First-principles data

| compound | space group | case | functional | remark | result | expt. |
|---|---|---|---|---|---|---|
| Ti₂WSeTe₅ | Cm | - | r²SCAN+rVV10 | - | cell length a 6.285 angstrom; lattice constant b 10.92 angstrom; c-axis length 7.144 angstrom; mass density 7.034 g/cm^3; average nearest-neighbor distance 2.653 angstrom; average distance from W to its 6 nearest neighbors 2.702 angstrom | - |
| MgScInS₄ (magnesium scandium indium sulfide) | Imma | Se(S) (next to 1 In, 2 Mg and 1 Sc), sublattice concentration 1/16 | r²SCAN+D3(BJ) | - | substitutional energy 0.53 eV | - |
| LiVN₂ (lithium vanadium nitride) | I4̄2d | Zn(Li), sublattice concentration 1/8 | r2SCAN meta-GGA | - | substitutional energy 1.18 eV | - |
| VSe2H | - | neutral Se vacancy in a sheet, 48-atom cell | HISS | - | E_vac − E_CBM 4.55 eV | - |
| ordered MoSe₁.₇₅S₀.₂₅ | R3m | - | HSEsol | - | calculated band gap Eg 1.43 eV | - |
| Sc₂HfPd₃Ge₃ (scandium hafnium palladium germanide) | Amm2 | neutral Sc(Pd) (4-fold site), supercell of 36 atoms | vdW-DF3-opt2 | - | density of states within about 0.4 eV of the Fermi energy 0.536 states/eV per atom | - |
| LaCN2F | Cmcm | (100) surface, 5.8 Å film | PET-MAD-S 1.6 (machine-learned potential) | - | surface formation energy 0.83 J m⁻² | - |
| Sc₃GaO₆ (scandium gallium oxide) | R3̄ | Zn(Ga) (site 1 of 2), sublattice concentration 1/4 | DFT-LDA | - | total spin moment ms of the cell 1 Bohr magnetons; maximum atom-resolved spin moment 0.115 Bohr magnetons | - |
| In₂Ga₂BAs₅ | Cm | neutral Inᵢ, supercell of 50 atoms | PBEsol+D3 | doubtful | total spin moment ms of the cell 0.332 Bohr magnetons; maximum atom-resolved spin moment 0.023 Bohr magnetons | - |
| ordered Rb₀.₅Li₀.₅Br | Immm | - | DFT-LDA | - | formation energy from the elements -1.90 eV per atom | - |
| RbKAu₂S₂ (rubidium potassium gold sulfide) | Amm2 | - | DFT (PBEsol) | - | G_Hill 7.18 GPa; isotropic Young's modulus in the Voigt–Reuss–Hill (VRH) scheme 18.64 GPa; VRH Poisson's ratio 0.298 | - |
| A15 V₃Rh | - | - | MACE-MPA-0 (machine-learned potential) | - | mean atomic volume 13.4 Å³/atom | volume 13.54 Å³/atom (diffraction) |